First-principles data

Crystal & Symmetry & Case & Functional & Remark & Result & experiment \\
\hline
AgCuCoSn & F-43m & at 2.5 GPa & DFT-PBE & doubtful & maximum local spin moment 0.608 μB & - \\
orthorhombic LiAlMnO$_{4}$ & Pnma & - & DFT-r2SCAN & - & maximum local spin moment 2.890 μB & - \\
orthorhombic Ba$_{2}$SrV$_{6}$O$_{18}$ & C222 & - & PBE+U & - & maximum local spin moment 0.000 μB & - \\
tetragonal In$_{6}$VGe$_{2}$O$_{9}$ & I4/mmm & - & PBE+U & - & maximum local spin moment 2.590 μB & - \\
GeCrTe$_{3}$ & - & nanosheet & DFT-PBE & - & maximum local spin moment 2.854 μB & - \\
Na3Li2VO4 & Pmn21 & - & DFT-r2SCAN & - & maximum local spin moment 1.760 μB & - \\
tetragonal NaLaRu$_{2}$O$_{6}$ & I$\bar{4}$2m & - & DFT-PBE & doubtful & maximum local spin moment 0.978 μB & - \\
orthorhombic Rb$_{3}$CuMnO$_{4}$ & Cmcm & - & DFT-r2SCAN & - & maximum local spin moment 3.610 μB & - \\
tetragonal EuCo$_{2}$Si$_{2}$ & I4/mmm & -3% (001) biaxial strain & DFT-PBE & - & maximum local spin moment 6.410 μB; elastic strain energy 21.18 meV atom⁻¹; average in-plane normal stress (+ tensile, − compressive) -7.401 GPa & - \\
triclinic Na$_{4}$CuPdF$_{8}$ & P$\bar{1}$ & +1.6% (100) biaxial strain & vdW-DF-cx & - & maximum local spin moment 0.675 μB & - \\
ordered VS$_{0.5}$Se$_{1.5}$ & - & nanosheet & DFT-r2SCAN & - & maximum local spin moment 1.073 μB & - \\
orthorhombic CsPtCoF$_{6}$ & Imma & - & PBE+U & - & maximum local spin moment 2.790 μB & - \\
cubic Li$_{6}$CoCl$_{8}$ & Fm$\bar{3}$m & -0.8% (111) biaxial strain & DFT-PBE & - & maximum local spin moment 2.497 μB; elastic strain energy 0.567 meV atom⁻¹; average in-plane normal stress (+ tensile, − compressive) -0.523 GPa & - \\
monoclinic NaSrMnF$_{6}$ & C2/c & - & PBE+U & - & maximum local spin moment 3.820 μB & - \\
orthorhombic MnNiGeO$_{4}$ & Imma & - & DFT-r2SCAN & - & maximum local spin moment 4.510 μB & - \\
orthorhombic Li$_{2}$CoCl$_{4}$ & Cmmm & -4.5% (001) biaxial strain & DFT-PBE & - & maximum local spin moment 2.506 μB; elastic strain energy 14.68 meV atom⁻¹; average in-plane normal stress (+ tensile, − compressive) -2.784 GPa & Li2CoCl4 (Cmmm): ordered moment 2.19 μB (for Co, in a crystal that orders only below 7 K, at 3.5 K, by neutron diffraction, on a powder) \\
tetragonal La$_{2}$MnAlO$_{6}$ & P4/mmm & - & DFT-PBE & - & maximum local spin moment 2.844 μB & - \\
monoclinic Li$_{4}$NiSi$_{2}$O$_{7}$ & Cc & - & DFT-r2SCAN & - & maximum local spin moment 1.690 μB & - \\
tetragonal Gd$_{4}$EuGeSi$_{2}$ & I4/mcm & - & PBE+U & - & maximum local spin moment 7.070 μB & - \\
K2CuV2O7 & P-421m & - & DFT-r2SCAN & - & maximum local spin moment 0.640 μB & - \\
cubic Sc$_{4}$Ni$_{7}$Ga$_{6}$ & Im$\bar{3}$m & - & DFT-PBE & - & maximum local spin moment 0.000 μB & - \\
Na6MnCl8 & Fm-3m & +3% uniaxial strain along [110] & PBE0 & - & maximum local spin moment 4.487 μB & - \\
MnHf3O4F6 & Fm-3m & - & PBE+U & - & maximum local spin moment 4.710 μB & - \\
tetragonal CsK$_{2}$MnF$_{5}$ & P4/mbm & - & PBE+U & - & maximum local spin moment 4.600 μB & - \\
cubic Mo$_{4}$InS$_{8}$ & F$\bar{4}$3m & - & DFT-PBE & - & maximum local spin moment 0.119 μB & - \\
AgVW2O8 & C2/c & - & DFT-r2SCAN & - & maximum local spin moment 1.790 μB & - \\
rutile iron(II) fluoride & P4$_{2}$/mnm & +1% (001) biaxial strain & DFT-PBEsol & - & maximum local spin moment 3.440 μB & unstrained FeF2 (rutile, P42/mnm): ordered moment 3.93 μB (single crystal, for Fe, high-energy nonresonant magnetic x-ray diffraction) \\
rhombohedral SbFeO$_{3}$ & R3c & - & DFT-r2SCAN & - & maximum local spin moment 3.930 μB & - \\
spinel cadmium chromite & - & - & DFT-PBEsol & doubtful & maximum local spin moment 2.429 μB & - \\
Cs2Na2VO4 & C2/m & - & DFT-r2SCAN & - & maximum local spin moment 0.900 μB & - \\
NiIBr & - & nanosheet, isotropic in-plane strain of +2% & DFT-PBEsol & - & maximum local spin moment 1.265 μB; elastic strain energy 5.826 meV atom⁻¹; mean in-plane 2D stress (positive = tensile) 1.159 N/m & - \\
cubic calcium ruthenium trioxide & Pm$\bar{3}$m & constrained to the SrRuO$_{3}$ lattice & DFT-PBEsol & doubtful & maximum local spin moment 1.198 μB & - \\